According to HSEsol, an YLi3As2(10-10) slab (space group P-3m1) (10.9 Å thick film) has a theoretical smallest direct gap of 0.929 eV.
According to DFT (PBEsol), Y6Ge2Se3S (space group P-1) has a density of states within about 0.4 eV of the Fermi level of 0.290 states/eV per atom.
According to DFT (PBEsol), Ag12Sr2Ba (space group Fmmm) has a density of 7.805 g/cm³, a mean distance to the nearest neighbour of 2.829 Å, a lattice constant a of 6.186 Å, a lattice constant b of 11.96 Å, a lattice constant c of 18.49 Å and a mean distance from Sr to its 16 nearest neighbours of 3.523 Å.
At the MS-B86bl level, a sheet of NbMn2S6 shows a work function of 5.39 eV.
At the optPBE-vdW level, a CuNiLaCa(110) slab (space group Amm2) (7.1 Å thick film) shows a work function of 3.20 eV.
At the DFT (PBEsol) level, sodium replacing magnesium in Pd3MgO6 (space group Cmmm) (substitution level 1/4) shows a substitution energy of 3.23 eV.
According to DFT (r2SCAN), a ZnPd2V(110) slab (space group P4/mmm) (3.9 Å thick film) has a theoretical band gap of 0.00 eV.
According to HISS, a BeBaPH(11-20) slab (space group P3m1) (17.9 Å thick film) has an ionization energy of 4.26 eV.
At the hybrid DFT (HSE06) level, Al substituting for Si (9-fold site) in ZrTaIr2Si2 (space group P21/m) (1 in 8) shows a substitution energy of 0.89 eV.
At the DFT (r2SCAN) level, the (10-10) surface of YPtSn (space group P-62m) (19.3 Å film) shows a work function of 3.29 eV.
At the hybrid DFT (HSE06) level, a PdGdKO3(100) slab (space group C2/m) (12.5 Å thick film) shows a largest spin moment on one atom of 6.925 μB.
At the vdW-DF-cx level, vanadium replacing titanium in TiZnN2 (space group Pna2_1) (substitution level 1/8) (remark: doubtful: it includes the strain energy of another functional's geometry) shows a substitution energy of 1.95 eV.
At the DFT (PBEsol) level, Ti3Sc (space group Pmmn) shows a density of states within about 0.4 eV of the Fermi level of 1.248 states/eV per atom.
At the hybrid DFT (HSE06) level, monoclinic TiBa2O4 shows a formation energy of -3.13 eV per atom. Experiment gives it a formation enthalpy of -2233.4 kJ/mol (monoclinic, 298 K).
At the DFT (PBEsol) level, a neutral B interstitial in TiIrAl3 (space group Pm-3m) (30-atom cell, from the pure elements) shows a formation energy of 2.64 eV.
According to r2SCAN+D3(BJ), NbAsSe5 (space group P2_1/m) has a density of states within about 0.4 eV of the Fermi level of 0.281 states/eV per atom.
At the hybrid DFT (HSE06) level, Pb4SnSTe4 (space group Cm) (remark: doubtful) shows an electron effective mass of 0.14 electron masses.
According to PBEsol+SOC, manganese replacing silicon in chalcopyrite MgSiAs2 (substitution level 1/8) has a net spin moment of the cell of 3.005 μB, a largest spin moment on one atom of 3.180 μB and a largest orbital moment on one atom, in size of 0.031 μB.
At the hybrid DFT (HSE06) level, a CuAuRh2Sc4(10-10) slab (space group R-3m) (6.6 Å thick film) (remark: doubtful: it includes the strain energy of another functional's geometry) shows a surface energy of 1.54 J/m².
At the DFT (LDA) level, the (11-20) surface of Cd4ZnS4Se (space group R3m) (8.2 Å film) shows a theoretical smallest direct gap of 1.558 eV.
According to hybrid DFT (HSE06), Sc5Pt4Sn (space group P4/mmm) has a density of states within about 0.2 eV of the Fermi level of 0.409 states/eV per atom.
At the SevenNet-l3i5 (machine-learned potential) level, Y6AsBi5 (space group C2/m) shows an elastic Debye temperature of 187.8 K.
At the HSE06+D3(BJ) level, sulfur replacing bromine in VHfBr6 (space group P-31m) (substitution level 1/18) shows a theoretical gap between filled and empty levels of 2.041 eV, a net spin moment of the cell of 8 μB and a largest spin moment on one atom of 2.590 μB.
According to hybrid DFT (HSE06), the (001) surface of Pd2In (space group Pnma) (4.1 Å film) has a density of states within about 0.2 eV of the Fermi level of 0.360 states/eV per atom.
According to HISS, an orthorhombic perovskite IrCaO3(001) slab (5.3 Å thick film) (remark: doubtful: it includes the strain energy of another functional's geometry) has a surface energy of 1.65 J/m².
According to DFT (r2SCAN), Sc substituting for Ta in Ta2W3Mo2 (space group C2/m) (12.5% Sc) has a lattice constant a of 9.624 Å, a lattice constant b of 4.512 Å, a lattice constant c of 5.310 Å, a mean distance from the doped site to its 14 nearest neighbours of 2.966 Å and a change in volume per atom of 0.345 %.
According to HSE12, Au substituting for Pd (site 2 of 3) in Sr2Pd4CuGe3 (space group C222) (1 in 12) has a density of states within about 0.4 eV of the Fermi level of 0.346 states/eV per atom.
At the DFT (r2SCAN) level, cubic HfFeF6 shows a density of states within about 0.4 eV of the Fermi level of 0.514 states/eV per atom, a spin polarisation near the Fermi level of -100 % and a largest spin moment on one atom of 3.753 μB.
At the hybrid DFT (HSE06) level, molybdenum replacing gallium in chalcopyrite GaCuTe2 (substitution level 1/10) shows a theoretical widest gap near the Fermi level of 1.169 eV, a theoretical gap between filled and empty levels of 1.169 eV, a net spin moment of the cell of 1 μB and a largest spin moment on one atom of 0.860 μB. When undoped GaCuTe2 (I-42d) is measured, the band gap is 1.24 eV (at about 300 K).
At the HISS level, a Mg2SSe(110) slab (space group I-42d) (10.2 Å thick film) shows an ionization energy of 7.13 eV.
According to HSE06+D3, a sheet of Bi2SSe2 (space group R3m) (3 layers) has an electron effective mass of 0.13 electron masses.
According to DFT (LDA), a sheet of Sb4Se5S (remark: doubtful) has an electron affinity of 4.69 eV.